compound  space group  case  observed  method  mean atomic volume [Å³ per atom]
TaSn₂S₆  C2/m  -  -  HSE06+D3(BJ)  21
UNi₂B₂C  I4/mmm  -  -  GGA-PBEsol  10
HfZrIr2Co2In2  P-4m2  -0.8% biaxial strain in the (001) plane  -  GGA-PBEsol  16
triclinic CuWO₄  -  +3% uniaxial strain along [001]  unstrained CuWO4 (P-1): volume = 11.02 Å³/atom (diffraction)  SOGGA  11
BaSrZrTiO₆  F4̄3m  -  -  PET-OMAD-S (machine-learned potential)  13
BaPdO₃  P6₃mc  -  -  r²SCAN  15
CoPd₂Sb₈  P1̄  -  -  GGA-PBEsol  23
TiMo2Al2  P4/mbm  -2.4% biaxial strain in the (110) plane  -  HSE06  15